Simulation summary

Cu2NiO3 (Pmmn), (010) surface, 9.3 Å film; LDA (remark: not the ground state; doubtful: it includes the strain energy of another functional's geometry); surface energy per unit area 1.06 J/m^2
fluorite-type CoSi2, palladium on the silicon site, site fraction 1/32; r2SCAN+rVV10; electronic density of states near the Fermi level (within about 0.4 eV) 0.372 states/eV per atom
tetragonal PdFe3Ti4 (P4/mmm), neutral titanium antisite on the iron site (site 2 of 3), 32 atoms per supercell; r²SCAN (remark: doubtful); electronic density of states near the Fermi level (within about 0.4 eV) 0.743 states/eV per atom; spin polarisation near the Fermi level 3.83 %; net spin magnetisation per cell 7.085 μB; highest spin magnetic moment among all atomic sites 1.925 μB
Sn2GeSi (P21/m), (010) surface, 6.4 Å film, hydrogen-capped; vdW-DF2 (remark: doubtful: it includes the strain energy of another functional's geometry); E_surf with the bulk solid and H2 molecules as reference states 0.417 J/m^2
trigonal MoW3S7Te (P3m1), bismuth on the tellurium site, site fraction 1/4; rVV10; substitutional energy 1.18 eV
orthorhombic ZnRh2Y2(010) surface (Immm), t_film = 11.6 Å; PBEsol; electron work function 3.58 eV
orthorhombic AuPt2Ca3(100) surface (Cmmm), t_film = 4.9 Å; r²SCAN; surface energy per unit area 0.70 J/m^2
monoclinic Ge2S3Se (Cm), iodine on the selenium site, site fraction 1/6; PBEsol+D3(BJ) (remark: doubtful: it includes the strain energy of another functional's geometry); substitutional energy -0.07 eV
Cr4AuGaC2 (P-6m2), Se substituting for C, 1 in 8; PBEsol; spin polarisation near the Fermi level 3.46 %; net spin magnetisation per cell 2.413 μB; highest spin magnetic moment among all atomic sites 0.797 μB
15R-SiC, lithium on the silicon site (site 3 of 5), site fraction 1/35; r2SCAN+D4; net spin magnetisation per cell 3 μB; highest spin magnetic moment among all atomic sites 0.371 μB
MnPbTeO6 (P312); r²SCAN (remark: not the ground state); cell volume per atom 13.6 Å³/atom
tetragonal Sn2Mn (I4/mcm), tantalum on the tin site, site fraction 1/16; HSE06; electronic density of states near the Fermi level (within about 0.4 eV) 0.423 states/eV per atom; spin polarisation near the Fermi level -13.18 %; net spin magnetisation per cell 30.22 μB; highest spin magnetic moment among all atomic sites 4.294 μB
paramontroseite VO2; LDA; electronic density of states near the Fermi level (within about 0.4 eV) 0.552 states/eV per atom; spin polarisation near the Fermi level 78.71 %; highest spin magnetic moment among all atomic sites 0.980 μB
triclinic Li2Si3GeAs6 (P1); PBEsol; calculated bandgap 0.00 eV
orthorhombic PdSr2Ba(001) surface (Cmcm), t_film = 15.5 Å; HSE06; electronic density of states near the Fermi level (within about 0.2 eV) 0.586 states/eV per atom
L12 Pt3Cr (Pm-3m), zinc on the chromium site, site fraction 1/8; PBEsol; unit cell dimension a 3.862 angstrom; doped-site bond distance d_avg, averaged over the 12 nearest neighbours 2.751 angstrom; volumetric strain based on volume per atom 0.028 %
orthorhombic Ni3Ir2CoGeSi5 (Pmm2); SCAN+rVV10 (remark: doubtful: it includes the strain energy of another functional's geometry); enthalpy of formation -0.42 eV/atom
Sr2Cr3As2O2 (C2); HSE06; electronic density of states near the Fermi level (within about 0.4 eV) 0.222 states/eV per atom; spin polarisation near the Fermi level 17.85 %; highest spin magnetic moment among all atomic sites 3.465 μB; vs observed: Sr2Cr3As2O2 (I4/mmm): ordered moment 2.19 μB (for Cr, 4 K, neutron powder diffraction)
monoclinic ZrHfO (P2/m); HSE06; electronic density of states near the Fermi level (within about 0.4 eV) 0.274 states/eV per atom; G_H 117.2 GPa; modulus of elasticity (Hill average) 288.0 GPa; VRH Poisson's ratio 0.229; polycrystalline longitudinal sound velocity 5.717 km s⁻¹; transverse elastic wave velocity in the polycrystal 3.391 km s⁻¹
monoclinic HfCu2Rb2Te4(110) surface (C2/m), t_film = 11.9 Å; r2SCAN+SOC; ionisation energy 4.21 eV
KCdBi (P4/nmm); r²SCAN; cell volume per atom 34.0 Å³/atom
Mg2NbAs3 (Cmc21); r²SCAN; calculated density 4.273 g/cm³; average nearest-neighbor distance ⟨d_NN⟩ 2.557 angstrom; cell parameter along the b axis 7.748 angstrom; average distance from Nb to its 4 nearest neighbors 2.519 angstrom
Sc4RhPd2Ga (R-3m), (10-10) surface, 5.3 Å film; r2SCAN+SOC; electronic density of states near the Fermi level (within about 0.2 eV) 0.745 states/eV per atom
orthorhombic Mn2B (Fddd); PBEsol; electronic density of states near the Fermi level (within about 0.4 eV) 0.972 states/eV per atom